Simulation summary

Q: What does PBEsol give for indium substituting for silicon in Ni7Si [Fm-3m] (1 out of 4)?
A: The near-Fermi-level density of states (DOS, window half-width ≈ 0.4 eV) is 1.310 states/eV per atom, the cell spin magnetic moment is 9.738 μ_B and the largest on-site spin moment is 0.503 μ_B.

Task: estimate the HSE06 result for the (110) surface of CrTiZrN3 [I4mm] (8.7 Å film).
Answer: net magnetization 0.44 μB per atom

Q: What does r2SCAN give for In7P5Sb2 [R3m]?
A: The computed E_gap (HOMO-LUMO) is 0.000 eV.

Q: What does r2SCAN give for Cs5CuSb2 [R-3m]?
A: The computed direct band gap is 1.567 eV.

Q: What does PBEsol give for CoNiAs [F-43m]?
A: The compression modulus is 190 GPa.

Task: estimate the MS1 result for germanium substituting for phosphorus (next to 4 N) in P4N6O [Pnnm] (1 out of 16) (remark: doubtful: it includes the strain energy of another functional's geometry).
Answer: ΔE_sub 3.47 eV

Q: What does r2SCAN-L give for LaYPt2 [Amm2] (remark: doubtful: it includes the strain energy of another functional's geometry)?
A: The ΔE_f is -1.27 eV/atom.

Q: What does HSE06+D3 give for Sb2SeTe2 [P-1]?
A: The computed direct band gap is 0.418 eV.
Measurements on Sb2SeTe2 (alloy, R-3m) find a band gap of 0.24 eV (300 K, infrared transmission).

Q: What does r2SCAN give for phosphorus substituting for oxygen in Cs3MoO3F3 [R3] (1 out of 9)?
A: The cell spin magnetic moment is 1 μ_B and the largest on-site spin moment is 0.508 μ_B.

Q: What does r2SCAN give for Ca2MnSbO6 [P21/m] (remark: not the ground state)?
A: The lattice parameter along the a axis is 5.520 angstrom, the unit-cell edge length b is 7.609 angstrom and the c is 5.605 angstrom.

Q: What does HISS give for cerium niobate [C2/c]?
A: The largest on-site spin moment is 0.935 μ_B.

Task: estimate the r2SCAN+SOC result for Hf4RhPd(100) surface [Cmmm] (9.2 Å slab).
Answer: near-Fermi-level density of states (DOS, window half-width ≈ 0.2 eV) 0.711 states/eV per atom

Q: What does r2SCAN give for antimony substituting for tellurium in Mg2SiTe4 [I-42m] (1 out of 20)?
A: The computed maximum gap around the Fermi energy is 1.000 eV and the computed E_gap (HOMO-LUMO) is 1.000 eV.

Task: estimate the PBEsol result for gallium substituting for aluminum in CsCl-type PdAl (1 out of 16).
Answer: ΔE_sub 0.60 eV

Q: What does r2SCAN give for the (110) surface of PtPdCu2 [Fm-3m] (6.3 Å film)?
A: The WF is 5.22 eV.

Q: What does LDA give for a two-dimensional crystal of HfTiSSe3 (remark: doubtful)?
A: The WF is 5.80 eV.